Calculated properties

LiAlF4 [Cmmm] by PBEsol → softest optical mode frequency at q = 0 (negative if unstable) 80.89 cm-1, mean electronic dielectric constant ε∞ 2.035, long-wavelength index of refraction (isotropic average) 1.427
Ta2NbCo9 [P4/mmm], uniaxially strained by -1.5% along [110] by PBE → D(E) averaged from about 0.4 eV below to about 0.4 eV above EF 1.066 states/eV per atom, total energy per atom referenced to zero strain 3.394 meV per atom, uniaxial stress (tension positive) -5.921 GPa
alpha-molybdenum monoboride by PBE → formation energy from the elements -0.5 eV per atom; vs measured: formation enthalpy = -104 kJ/mol (at 298 K)
YLuAl2O6 [P-3m1], biaxial ε∥ = -0.8%, (10-10) plane by HSE06@PBE → computed Eg^dir 5.670 eV
HgZnSe2 [R3m] by PBE → length of lattice vector a 4.228 Å, unit cell dimension c 20.90 Å, D_calc 6.526 g/cm³, nearest-neighbor distance averaged over all atoms 2.540 Å, shortest Hg–X distance (X in the first shell) 2.672 Å, longest Hg–neighbour distance in the first coordination sphere 2.679 Å
HfW2TiO8 [Cmm2], -0.75% biaxial strain in the (001) plane by PBE → atomic volume 12 Å3/atom
alpha-caesium chloride, pressurized to 0.5 GPa by PBEsol → mean electronic dielectric constant ε∞ 3.025, long-wavelength index of refraction (isotropic average) 1.739, signed birefringence (nε − nω) 0.000; vs measured: CsCl (CsCl type, Pm-3m) at ambient pressure: refractive index = 1.6523 (at 486 nm); CsCl (Pm-3m) at ambient pressure: electronic permittivity = 2.62 (square of refractive index)
BaMnPAs [I4/mmm], pressurized to 0.5 GPa by PBEsol → length of lattice vector a 3.905 Å, unit cell dimension c 23.04 Å, D_calc 5.638 g/cm³, nearest-neighbor distance averaged over all atoms 2.680 Å, shortest Mn–X distance (X in the first shell) 2.330 Å, longest Mn–neighbour distance in the first coordination sphere 2.330 Å